First-principles data

At the PW91 level, Sr2HfTiO6 (I4/m) (remark: doubtful) shows an electron effective mass of 0.81 m0. According to SevenNet-l3i5 (machine-learned potential), Hf2Ta2NbC5 (R-3m) (-1% biaxial strain in the (0001) plane) has a strain energy E_s of 3.665 meV per atom and a mean in-plane stress (negative in compression) of -5.032 GPa. At the PBEsol level, La₂Sc₂InGa₂N₇ (#44) shows a volume of 13 Å³ per atom. According to PBEsol, FeBi (#63) (remark: not the ground state) has a volume of 20 Å³ per atom. According to PBE, CuAuO₂ (#166) (at 8 GPa) has a volume of 12 Å³ per atom. According to PET-OMat-S (machine-learned potential), Hf₃Zr (#25) (-2.4% biaxial strain in the (010) plane) has a strain energy E_s of 16.75 meV per atom and a mean in-plane stress (negative in compression) of -5.020 GPa. According to PBEsol, Li₈HfO₆ (#148) (+1.2% biaxial strain in the (0001) plane) has a perpendicular strain ε_⊥ along the (0001) normal of -0.714 %. According to rVV10, Bi2TeSe (P3m1) (on the lattice of Sb2TeSe) has a ⟨d_NN⟩ of 3.043 Å and an average first-shell bond length around the Bi site of 3.060 Å. At the PBEsol level, SnO2 (P3221) shows a volume of 16 Å³ per atom. Experiment gives SnO2 (P42/mnm) a volume of 11.91 Å³/atom (diffraction). At the LDA level, Mg₂CeCu₉ (#194) (-3% biaxial strain in the (11-20) plane) shows an a-axis lattice constant of 4.830 Å, a unit-cell edge length c of 15.26 Å, a theoretical density of 7.960 g/cc, a ⟨d_NN⟩ of 2.444 Å, a smallest first-neighbour distance of cerium of 2.754 Å and a maximum distance from Ce to its first-shell neighbors of 3.332 Å. Experimentally, unstrained Mg2CeCu9 (hexagonal, ordered CeNi3-derived, P63/mmc) has a = 5.05, c = 16.29 Å (300 K, powder x-ray diffraction). According to r2SCAN, Sn2GeGa5 (P3m1) (remark: doubtful: two programs disagree under PBEsol) has a mean distance d_avg of the 4 nearest atoms from the Ga site of 2.632 Å. At the PBE level, ZrTiO₄ (#11) shows an a-axis lattice constant of 5.353 Å, a b-axis lattice constant of 3.444 Å, a unit-cell edge length c of 7.427 Å, a theoretical density of 5.059 g/cc, a ⟨d_NN⟩ of 1.980 Å and a β (conventional cell) of 103.2 °. As measured, ZrTiO4 (orthorhombic, Pbcn) has a density of 5.15 g/cm³ (theoretical density from unit cell). According to PBE, Cu₄SiCS₆ (#5) has a heat of formation of -0.1 eV/atom. At the PET-MAD-S 1.6 (machine-learned potential) level, MgCd₄S₅ (#82) shows a heat of formation of -1.0 eV/atom. According to PBEsol, W₃MoSi₈ (#10) (+0.8% uniaxial strain along [001]) has a N(E) within ~0.4 eV of E_F of 0.127 states/eV per atom, a strain energy E_s of 1.246 meV per atom and a uniaxial stress (+ tensile, − compressive) of 3.710 GPa. At the HSE06@PBE level, AlGaO₃ (#161) (+2% biaxial strain in the (11-20) plane) shows a calculated direct band gap of 5.399 eV. Experiment gives AlGaO3 (alloy, R-3c) a band gap of 6.45 eV (film, XPS energy-loss onset). At the rigid-ion Morse (force field) level, orthorhombic BaTiO₃ (+2% biaxial strain in the (100) plane, other dimensions held) (remark: doubtful) shows a strain energy E_s of 10.67 meV per atom and a mean in-plane stress (negative in compression) of 6.321 GPa. At the PET-OMAD-S (machine-learned potential) level, α-Ti₃AlC₂ shows a heat of formation of -0.8 eV/atom. According to PBEsol, W₂VN₃ (#12) has an a-axis lattice constant of 5.041 Å, a b-axis lattice constant of 9.793 Å, a unit-cell edge length c of 2.809 Å, a theoretical density of 13.27 g/cc, a ⟨d_NN⟩ of 2.086 Å and a β (conventional cell) of 123.8 °. According to PBE+U, KMn₄Fe₃O₁₂ (#204) has an a-axis lattice constant of 7.476 Å. According to PBEsol, CdZnGe₄O₁₀ (#38) (-0.8% biaxial strain in the (001) plane) has an a-axis lattice constant of 10.02 Å, a b-axis lattice constant of 3.547 Å, a unit-cell edge length c of 10.11 Å, a theoretical density of 5.808 g/cc, a ⟨d_NN⟩ of 1.884 Å and a smallest first-neighbour distance of zinc of 1.948 Å. According to LDA, ZrHf₃Si₄ (#36) (Cmc21 order with 40% unlike pairs) has a N(E) within ~0.4 eV of E_F of 0.285 states/eV per atom. At the PET-MAD-S 1.6 (machine-learned potential) level, NaGaF₄ (#119) shows a volume of 13 Å³ per atom. According to PBEsol, In₂AlP₂As (#8) (-2% uniaxial strain along [010]) (remark: without LO-TO splitting) has an ω_max(Γ) of 417 1/cm.